With HISS, we obtain for triclinic ruthenium tetraphosphide (single point on the r2SCAN geometry) a calculated least direct gap of 2.61 eV. Experimentally, RuP4 (P-1) has a band gap of 0.64 eV (h, triclinic, powder, 400 to 550 K, thermal gap, twice the resistivity activation energy, resistivity vs temperature).

With r2SCANh, we obtain for orthorhombic LaGaO3 (Pnma) a calculated least direct gap of 5.48 eV. Measurements on it find a band gap of 4.4 eV (orthorhombic perovskite).

With r2SCANh, we obtain for FeV2O4 (Fd-3m) a calculated least direct gap of 1.32 eV.

With LC-ωPBE, we obtain for cotunnite-type stannous chloride (No. 62) (r2SCAN+rVV10 optimized structure) a calculated least direct gap of 8.93 eV. In experiments on it, the band gap is 3.9 eV.

Calculations on baghdadite (Ca₃ZrSi₂O₉) with DFT-HSE06 yield a calculated least direct gap of 6.54 eV.

With AM05, we obtain for delafossite CuInO2 (R-3m) a calculated least direct gap of 0.74 eV.

With evGW0, we obtain for defect chalcopyrite mercury thiogallate (single point on the r2SCAN geometry) a calculated least direct gap of 3.14 eV. Experimentally, HgGa2S4 (I-4) has a smallest direct gap of 2.84 eV (thiogallate, 300 K, optical).

With optB86b-vdW, we obtain for tetragonal tellurium tetraiodide (No. 141) a calculated least direct gap of 1.42 eV.

Calculations on wurtzite magnesium telluride (No. 186) (r2SCAN+rVV10 optimized structure) with an optimally tuned hybrid with spin-orbit coupling yield a calculated least direct gap of 3.98 eV. Measurements on it find a band gap of 3.49 eV (β, wurtzite, direct).

Calculations on orthorhombic ordered GaSn₀.₅Ge₀.₅S₃ (No. 43) with PBE0 yield a calculated least direct gap of 2.80 eV.

With DFT-PBEsol, we obtain for Tl2TeI6 (P21/c) a calculated least direct gap of 1.52 eV. When it is measured, the optical gap is 1.47 eV (optical).

With HSEsol, we obtain for α-beryllium hydride a calculated least direct gap of 6.29 eV.

With optB88-vdW, we obtain for B1 sodium iodide a calculated least direct gap of 3.68 eV. In experiments on it, the optical gap is 5.6 eV (lowest absorption peak).

Calculations on zircon-type ScPO4 (I41/amd) with MS2 yield a calculated least direct gap of 5.42 eV.

Calculations on cubic zinc cobaltite (No. 227) with HSEsol yield a calculated least direct gap of 3.96 eV. In the lab, ZnCo2O4 (Fd-3m) shows an optical gap of 2.26 eV (film, optical transmission).

With r2SCANh, we obtain for Cu2CdSiS4 (Pmn21) a calculated least direct gap of 2.18 eV. When it is measured, the band gap is 2.45 eV (orthorhombic).

With G0W0@r2SCAN, we obtain for orthorhombic Tm₂ZnS₄ (No. 62) (single point on the r2SCAN geometry) (remark: 4f levels left out) a calculated least direct gap of 4.06 eV. When it is measured, the band gap is 3.6 eV (olivine type).

Calculations on α-nickel(II) sulfide with B3LYP yield a calculated least direct gap of 2.52 eV.

With G0W0@PBE, we obtain for Bi2CdS4 (C2/m) (on the r2SCAN+rVV10 structure) a calculated least direct gap of 2.03 eV.

Calculations on Cr (Im-3m) with PBE0 yield a calculated least direct gap of 0.43 eV.

Calculations on B1 silver bromide (single point on the r2SCAN geometry) with r2SCAN0 yield a calculated least direct gap of 4.87 eV. In the lab, AgBr (phase not stated) shows a smallest direct gap of 4.44 eV (4.2 K, exciton peak plus binding energy, optical absorption).

With DFT-PBEsol, we obtain for calcite-type iron carbonate a calculated least direct gap of 0.17 eV.

Calculations on monoclinic BaIn₂O₄ (No. 14) (single point on the r2SCAN geometry) with CAM-B3LYP yield a calculated least direct gap of 5.64 eV. Experiment gives it a band gap of 2.8 eV (monoclinic, powder, diffuse reflectance).

Calculations on rock salt sodium bromide (r2SCAN+rVV10 optimized structure) with G0W0@r2SCAN yield a calculated least direct gap of 7.30 eV. Measurements on it find a band gap of 7.1 eV.

Calculations on monoclinic KSb (No. 14) with rVV10 yield a calculated least direct gap of 0.65 eV. Measurements on it find a band gap of 0.9 eV.

Calculations on beta-NaFeO2-type lithium thiogallate (single point on the r2SCAN geometry) with QSGW with the vertex yield a calculated least direct gap of 5.07 eV. Experiment gives it an optical gap of 4.02 eV (at 80 K, from a Tauc plot of absorption, on a single crystal).

With DFT (LDA), we obtain for alpha-manganese molybdate (remark: it relaxed far from the starting structure) a calculated least direct gap of 0.30 eV.

With HSE06+D3, we obtain for tetragonal copper iron selenide (No. 111) (remark: D3 may have made this false) a calculated least direct gap of 1.61 eV.

With HSE06 with spin-orbit coupling, we obtain for orthorhombic CsLu₇Se₁₁ (No. 64) (r2SCAN+rVV10 optimized structure) a calculated least direct gap of 2.21 eV.

Calculations on orthorhombic aluminum oxychloride (No. 59) with rev-vdW-DF2 yield a calculated least direct gap of 5.89 eV.

Calculations on ZrSe3 (P21/m) (on the r2SCAN+rVV10 structure) with r2SCANh yield a calculated least direct gap of 1.41 eV.

With B3LYP, we obtain for tetragonal lithium tetraborate (No. 110) a calculated least direct gap of 7.69 eV. As measured, it has an optical gap of 7.3 eV (absorption edge).